Calculated properties

[MS2] CsGeO6Br (space group #149): calculated direct gap Eg,dir = 2.411 eV
[DSH] LiLa2AgO2Se2 (space group #115), on the lattice of LiLa2AgO2S2: calculated direct gap Eg,dir = 3.664 eV
[LAK] Sn3S5Te (space group #157): calculated direct gap Eg,dir = 1.713 eV
[TASK] Al2TiO5 (space group #58), on the lattice of Al2SiO5: calculated direct gap Eg,dir = 4.886 eV
[RS-DDH] hcp Ar: calculated direct gap Eg,dir = 14.12 eV; vs experimental value: Ar (fcc, Fm-3m): band gap = 14.2 eV
[r²SCAN] CsCuBr3 (space group #139), +2.4% uniaxial strain along [001], other dimensions held: calculated direct gap Eg,dir = 0.256 eV
[GW (G0W0 from r2SCAN)] Cu2CaSiS3Se (space group #8): calculated direct gap Eg,dir = 2.610 eV
[GW (G0W0 from HSE06)] Rb3AlF6 (space group #87): calculated direct gap Eg,dir = 10.76 eV
[LDA] AsCl5 (space group C2/m), at 0.5 GPa: calculated direct gap Eg,dir = 0.834 eV
[B3PW91] MgCd2SSe2 (space group #44): calculated direct gap Eg,dir = 2.450 eV
[HSE06+D3(BJ)] Nb3TeI7 (space group #156), -0.8% uniaxial strain along [11-20]: calculated direct gap Eg,dir = 1.181 eV
[HSE06+D3] C22H18B2 (space group P21/c): calculated direct gap Eg,dir = 3.034 eV, harmonic mean of the directional hole effective masses = 3.173 mₑ
[HSE06] PbGe2Cl6 (space group #12): calculated direct gap Eg,dir = 3.648 eV, harmonic mean of the directional hole effective masses = 2.536 mₑ
[r2SCAN0] Sn2Ge6Se6TeS (space group #44): calculated direct gap Eg,dir = 1.229 eV
[HSE06+D3(BJ)] Bi6S4Se2Te3 (space group #8): calculated direct gap Eg,dir = 0.826 eV
[HSE06] CaLiSeF (space group P4/nmm), on the lattice of SrLiSeF: calculated direct gap Eg,dir = 3.836 eV
[HSE06] GaSc2N3 (space group #63), Cmcm order with 67% unlike pairs: calculated direct gap Eg,dir = 2.641 eV
[rSCAN] Mg2Cd2S3Se (space group #160): calculated direct gap Eg,dir = 1.770 eV
[LDA] Zr2Hf2PtSe10 (space group P3m1), +1.5% uniaxial strain along [11-20] (remark: doubtful: the gap is so narrow that the bands may be crossed or inverted): calculated direct gap Eg,dir = 0.731 eV
[MS1] SrPb5Te6 (space group #12), +3% biaxial strain in the (001) plane, other dimensions held: calculated direct gap Eg,dir = 1.232 eV
[r2SCANh+SOC] RbIBr2 (space group #166), -1.2% uniaxial strain along [0001]: calculated direct gap Eg,dir = 2.978 eV
[rev-vdW-DF2] BaSrPBr (space group #160): calculated direct gap Eg,dir = 1.325 eV
[r2SCAN+D3(BJ)] ScO2 (space group #12): calculated direct gap Eg,dir = 4.107 eV
[HSE06] CsSnBiBr6 (space group #149): calculated direct gap Eg,dir = 3.376 eV
[r²SCAN] beta-Li3PO4 (space group Pmn21), -3% uniaxial strain along [100], other dimensions held: calculated direct gap Eg,dir = 6.982 eV; vs experimental value: unstrained Li3PO4 (Pnma): optical gap = 8.37 eV (single crystal, 78 K, optical absorption edge at K = 100 cm-1)
[PBEsol0] Ga3Al3Sb2PAs3 (space group Cm), +3% uniaxial strain along [100]: calculated direct gap Eg,dir = 2.261 eV
[HSE06] Pb4SnSe2Te3 (space group #160), at 2 GPa: calculated direct gap Eg,dir = 0.615 eV
[HSE06] ZrMo2O8 (space group P-3m1), +2% uniaxial strain along [11-20] (remark: doubtful: the cells may differ in a second way, such as a distortion that only some of them made, so their differences needn't come from the stated change): calculated direct gap Eg,dir = 4.390 eV
[vdW-DF3-opt1] ordered Hf0.25Ti0.75S2 (space group #166) (remark: doubtful: the gap is so narrow that the bands may be crossed or inverted): calculated direct gap Eg,dir = 0.039 eV
[LDA] InB2N3 (space group #176): calculated direct gap Eg,dir = 1.912 eV
[r2SCAN+D3(BJ)] C14H10Ga2Cl4O4 (space group #2): calculated direct gap Eg,dir = 3.321 eV
[PBEsol+D3] Ga2Al2SbAs3 (space group #156) (remark: doubtful: the gap is so narrow that the bands may be crossed or inverted): calculated direct gap Eg,dir = 0.045 eV